orthorhombic NbTaCr$_{2}$O$_{8}$ (Imm2) by HSE06 -> computed E$_{g}$ (direct) 3.63 eV
cubic Na$_{2}$SeO$_{4}$ (Fd$\bar{3}$m) by r2SCAN -> atomic volume 12.3 Å3/atom; vs experiment: Na2SeO4 (Fddd): volume = 13.94 Å³/atom (diffraction)
tetragonal Ir$_{2}$SrAs$_{2}$ (I4/mmm), NSP calculation by r2SCAN -> enthalpy of formation -0.70 eV per atom
triclinic Sn$_{3}$TiCa$_{4}$O$_{12}$ (P$\bar{1}$) by HSE06 -> enthalpy of formation -2.53 eV per atom
tetragonal Zn$_{2}$RaAs$_{2}$ (I4/mmm) by r2SCAN -> net magnetization 0.00 μ_B/atom
rhombohedral K$_{2}$SnN$_{6}$H$_{12}$ (R$\bar{3}$) by r2SCAN -> enthalpy of formation -0.36 eV per atom
monoclinic CoLa$_{2}$AgO$_{6}$ (P2$_{1}$/c) by PBE -> density ρ 6.88 g/cm^3, E$_{compound}$ − E$_{competing}$ phases 48 meV/atom, cohesive energy of the solid 5.47 eV per atom, D(E$_{F}$) 0.58 per eV per atom
Ta5In3 (P4/mmm) by PBE -> atomic volume 21.5 Å3/atom
triclinic H$_{30}$Si$_{14}$C$_{6}$O$_{25}$ (P1) by r2SCAN+rVV10 -> enthalpy of formation -1.60 eV per atom
triclinic MgBe$_{2}$BP$_{3}$O$_{12}$ (P1) by HSE06 -> atomic volume 11.0 Å3/atom
trigonal GaYF$_{6}$ (P$\bar{3}$1c) by PBE -> enthalpy of formation -3.35 eV per atom
orthorhombic Sc$_{2}$GeF$_{8}$ (Cmm2) by r2SCAN+rVV10 -> atomic volume 16.0 Å3/atom
tetragonal TiCu$_{2}$Na$_{2}$S$_{4}$ (P4$_{2}$/mcm) by HSE06 -> computed E$_{g}$ (direct) 2.33 eV
orthorhombic TlNa$_{4}$Cl$_{5}$ (Cmcm) by r2SCAN+rVV10 -> enthalpy of formation -1.93 eV per atom
trigonal GaEu$_{2}$Si$_{3}$ (P$\bar{3}$m1) by r2SCAN -> largest atom-resolved magnetic moment 6.76 μB, net magnetization 0.00 T, unsigned degree of spin polarisation at E$_{F}$ 1 %, energy gain of the FM state over the most stable alternative spin configuration -23 meV per magnetic atom
rhombohedral Mn$_{2}$VSb$_{3}$ (R$\bar{3}$c) by r2SCAN -> density ρ 6.75 g/cm^3, cohesive energy of the solid 3.35 eV per atom, D(E$_{F}$) 0.52 per eV per atom
tetragonal MoNb$_{2}$B$_{2}$ (P4/mbm) by r2SCAN -> density ρ 8.25 g/cm^3, E$_{compound}$ − E$_{competing}$ phases -39 meV/atom, cohesive energy of the solid 6.89 eV per atom, D(E$_{F}$) 0.26 per eV per atom
tetragonal CrW$_{8}$Nb (P4/mmm) by r2SCAN -> compression modulus 297 GPa
Cs2Cr2Cl5F (Cc) by r2SCAN+U+rVV10 -> largest altermagnetic band splitting 0.24 eV, mean altermagnetic spin-splitting energy ⟨ΔE⟩ 0.073 eV, stabilization energy of the best altermagnetic state over the best non-altermagnetic state 12.2 meV per magnetic atom
hexagonal PtNiO$_{2}$ (P6$_{3}$/mmc) by r2SCAN -> net magnetization 0.27 μ_B/atom
ruarsite (RuAsS) by r2SCAN -> enthalpy of formation -0.60 eV per atom
rhombohedral CsH$_{3}$ (R3m), start: HSE06 by GW (G0W0@HSE06) -> computed energy band gap 5.85 eV
Cs2CdBr4 (Pnma) by r2SCAN+rVV10 -> atomic volume 39.3 Å3/atom; vs experiment: volume = 40.60 Å³/atom (diffraction)
hexagonal ZrHoS$_{2}$ (P6$_{3}$/mmc) by PBE -> enthalpy of formation -1.72 eV per atom
tetragonal Ca$_{5}$As$_{2}$Te (I4/mcm) by PBE -> net magnetization 0.00 μ_B/atom
trigonal BaB$_{2}$O$_{3}$F$_{2}$ (P31m) by r2SCAN -> rigidity modulus 65 GPa, E-modulus 158 GPa
cubic MoZnO$_{4}$ (Fd$\bar{3}$m) by a learned potential, at 300 K with vibrations, on a structure that the potential relaxed and DFT didn't -> MLIP atomic volume at 300 K with phonon contributions 13.16 Å3/atom; vs experiment: MoZnO4 (P-1): volume = 14.27 Å³/atom (diffraction)
tetragonal LaCl$_{2}$ (I4/mmm) by PBE -> atomic volume 29.8 Å3/atom
monoclinic RuMnCl$_{5}$ (C2/m) by a learned potential, on a structure that the potential relaxed and DFT didn't -> volume of the MLFF-optimized structure without DFT optimization 22.64 Å3/atom, ΔE$_{f}$ with both energy and relaxation from an ML potential instead of DFT -1.087 eV per atom, ML-potential decomposition energy (negative if stable, structure relaxed by the potential and not by DFT) 31 meV/atom
tetragonal Cd$_{2}$Li$_{3}$CsSe$_{4}$ (I$\bar{4}$m2) by HSE06 -> computed E$_{g}$ (direct) 2.66 eV
tolovkite (IrSbS) (P213) by r2SCAN+rVV10 -> net magnetization 0.00 μ_B/atom
Gd2Bi (P4/nmm) by r2SCAN -> net magnetization 0.01 μ_B/atom